Task: estimate the r2SCAN result for Ta$_3$TiC$_2$ (No. 164).
Answer: volume 13.6 Å³ per atom

Task: estimate the r2SCAN result for MnRh (Pm-3m) (+1.6% biaxial strain in the (110) plane) (remark: without LO-TO splitting).
Answer: top optical phonon 234 cm⁻¹

Q: What does r2SCAN give for Ti$_4$CrC$_4$ (No. 87)?
A: The density of states within about 0.2 eV of the Fermi level is 0.300 states/eV per atom, the spin polarisation near the Fermi level is 7.65 % and the largest spin moment on one atom is 2.450 μB.

Q: What does r2SCAN give for Mg2PdNi (P4/mmm)?
A: The lattice constant a is 4.219 Å, the lattice constant c is 3.313 Å, the density is 6.016 g/cm³ and the mean distance to the nearest neighbour is 2.682 Å.

Task: estimate the TM result for Cd$_4$N$_2$BrI (No. 166) (with the lattice vectors of Ca$_4$N$_2$BrI).
Answer: computed band gap 0.00 eV

Q: What does PBEsol give for NbIrTiAl (F-43m) (remark: not the ground state)?
A: The energy of formation is -0.44 eV per atom.

Q: What does HISS give for CsBe$_4$P$_3$ (No. 123) (at 16 gigapascals)?
A: The computed band gap is 1.26 eV.

Task: estimate the r2SCAN result for WNi (Pmma).
Answer: volume 13.1 Å³ per atom

Q: What does r2SCAN+SOC give for SrYAgTe$_3$ (No. 63)?
A: The volume is 31.2 Å³ per atom.

Q: What does PBEsol give for HfNiBi (F-43m) (+3% biaxial strain in the (110) plane) (remark: without LO-TO splitting)?
A: The top optical phonon is 191 cm⁻¹.

Task: estimate the r2SCAN result for CdCN$_2$ (No. 166) (remark: without LO-TO splitting).
Answer: top optical phonon 2074 cm⁻¹

Measurements on BaCO3 (witherite, Pnma) find a formation enthalpy of -1219 kJ/mol (298 K).
Q: What does PBEsol give for BaCO$_3$ (No. 40)?
A: The energy of formation is -2.30 eV per atom.

Q: What does rVV10 give for BiBr$_3$ (No. 12) (-0.5% (001) biaxial strain)?
A: The energy relative to the unstrained cell is 0.155 meV/atom and the mean in-plane stress, positive in tension is -0.142 GPa.

Task: estimate the LDA result for HfFeIrIn (No. 216).
Answer: density of states within about 0.2 eV of the Fermi level 0.293 states/eV per atom and mean Fermi velocity 2.432 10⁵ m/s

Task: estimate the PET-OMat-S+D3(BJ) (machine-learned potential) result for Ag$_2$ScAlO$_4$ (No. 187) (superlattice with 2/2 periodicity).
Answer: mean lattice thermal conductivity at 300 K 17.56 W/(m K), lattice thermal conductivity across the c axis at 300 K 16.85 W/(m K), lattice thermal conductivity along the c axis at 300 K 18.97 W/(m K) and mean lattice thermal conductivity at 300 K with a single isotope of each element 17.68 W/(m K)

Task: estimate the PET-OMat-S (machine-learned potential) result for CdTa$_3$B$_8$ (No. 191).
Answer: energy of formation -0.39 eV per atom

Q: What does r2SCAN give for Ac2SeSBr2 (P-4m2)?
A: The lowest optical phonon at the zone centre (negative if imaginary) is 54.27 cm⁻¹, the mean electronic relative permittivity is 4.560, the long-wavelength refractive index (mean over directions) is 2.135 and the birefringence (extraordinary less ordinary index) is -0.101.

Q: What does PBEsol give for RbKCa$_2$P$_2$ (No. 99)?
A: The static permittivity is 14.4.

Experiment gives BNbO4 (I41/amd) a volume of 8.81 Å³/atom (diffraction).
Task: estimate the MACE-MPA-0 (machine-learned potential) result for BNbO$_4$ (No. 216).
Answer: volume 18.6 Å³ per atom

Q: What does HSE06 give for Ag$_2$SiSe$_3$ (No. 44)?
A: The energy of formation is -0.33 eV per atom.

Task: estimate the PBEsol result for Cd$_4$Hg$_2$Se$_2$TeS$_3$ (No. 5) (remark: doubtful: it relaxed to a cell whose proportions differ from the given one's by over 8%).
Answer: highest zone-centre vibration of the computed cell 269.2 cm⁻¹ and energy of mixing from Cd2HgSeTe2 and Cd2HgSeS2 in the Imm2 structure 17.01 meV/atom

Q: What does r2SCAN give for Na$_4$IrO$_4$ (No. 12)?
A: The energy of formation is -1.39 eV per atom.

Q: What does MS-PBEl give for HfTiMnPd (No. 99)?
A: The volume is 15.4 Å³ per atom.

Q: What does PET-OMat-S (machine-learned potential) give for Co3Al2Ge (Cmmm) (remark: without LO-TO splitting)?
A: The top optical phonon is 359 cm⁻¹.